HSE06 gives TaSi₃C₄ (R3m, no. 160) a calculated band gap of 0.00 eV.
OFR2 predicts that NaAuBaSe₂ (P2/c, no. 13) has a volume of 28.8 Å³/atom.
r²SCAN+D3(BJ) gives Y₂Sc₃In₂N₇ (R3m, no. 160) a calculated band gap of 1.06 eV.
PBEsol gives Ba₃Mg₃AsP₂H₃ (R3, no. 146) an elastic constant C13 of 25.87 GPa, an elastic constant C33 of 36.23 GPa, an elastic constant C44 of 38.42 GPa, a Poisson's ratio (Hill average) of 0.219, a longitudinal speed of sound in a polycrystal of 4.392 km/s and a transverse speed of sound in a polycrystal of 2.635 km/s.
r²SCAN gives inverse Heusler Co₂NiGa a net moment of 1.00 μB/atom.
r²SCAN predicts that ZnWO4 (P2/c) (+1.2% uniaxial strain along [001]) has a longest distance from W to its first shell of neighbours of 2.139 Å and a mean transverse strain of -0.420 %.
r²SCAN gives AuCu₂Ag (Pmmm, no. 47) a volume of 14.5 Å³/atom.
PBEsol gives NbMo2AlC2 (P63/mmc) a bulk modulus of 237 GPa.
PBEsol predicts that LaInO3 (P63/mmc) has a volume of 15.5 Å³/atom. As measured, LaInO3 (Pnma) has a volume of 13.97 Å³/atom (295 K, diffraction).
PBEsol predicts that NiWO4 (P2/c) (+1.5% biaxial strain in the (010) plane, other dimensions held) (remark: not the ground state; without LO-TO splitting) has a top optical phonon of 811 cm-1. When unstrained NiWO4 (wolframite, monoclinic P2/c) is measured, the highest zone-centre phonon is 890 cm⁻¹ (powder, Raman spectroscopy).
r²SCAN gives Zn₃Ga₅ (R-3m, no. 166) an energy of formation of 0.10 eV/atom.
Stillinger-Weber (force field) predicts that CdZn₂S₂Se (I-4m2, no. 119) (under 3 GPa) has a volume of 21.7 Å³/atom.
LDA gives Ba₂SrCd₂ (P-3m1, no. 164) an energy of formation of -0.10 eV/atom.
LDA predicts that KInS2 (I-4m2) has a mean electron mass of 0.22 m_e.
MACE-MPA-0 (machine-learned potential) predicts that CoPdAg₂In (P3m1, no. 156) (biaxially strained by +0.8% in the (0001) plane) has an energy relative to the unstrained cell of 1.088 meV/atom and a mean in-plane stress, positive in tension of 1.171 GPa.
vdW-DF-C09 predicts that HfPtO₄ (I4₁md, no. 109) has a mean electron mass of 0.95 m_e.